With HSEsol, we obtain for a sheet of CoTeI (C2/m) (3 layers) a calculated smallest direct gap of 1.397 eV.
Calculations on an isolated sheet of gallium sulfide (GaS2) (P-1) (3 monolayers) with HSE06+D3 yield a calculated smallest direct gap of 2.200 eV and a hole mass (harmonic mean over directions) of 2.481 m_e.
With HSE06, we obtain for ordered Zr0.5Ti0.5O2(100) surface (P-42_1m) (7.1 Å thick film) a calculated smallest direct gap of 4.339 eV. As measured, bulk Zr0.5Ti0.5O2 (alloy, Pbcn) has a band gap of 3.65 eV (diffuse reflectance at room temperature).
Calculations on full-Heusler Ba2AuSb(110) surface (11.5 Å thick film) with GW (G0W0@PBEsol) yield a calculated smallest direct gap of 1.247 eV.
With r2SCAN, we obtain for cesium chlorostannate(10-10) surface (P-3m1) (18.7 Å thick film) a calculated smallest direct gap of 3.251 eV. In the lab, bulk Cs2SnCl6 (vacancy-ordered double perovskite, Fm-3m) shows a band gap of 3.9 eV.
Calculations on the (110) surface of cadmium tin telluride (CdSn4Te5) (I4) (7.0 Å thick film) with r2SCAN yield a calculated smallest direct gap of 0.972 eV.
Calculations on an isolated sheet of ordered MoS0.5Se0.5Te (C2/m) (1-layer-thick film) with mBEEF yield a calculated smallest direct gap of 1.470 eV.
With HSE06, we obtain for the (110) surface of cesium gold carbide (CsAuC2) (P4/mmm) (13.4 Å thick film) a calculated smallest direct gap of 2.739 eV.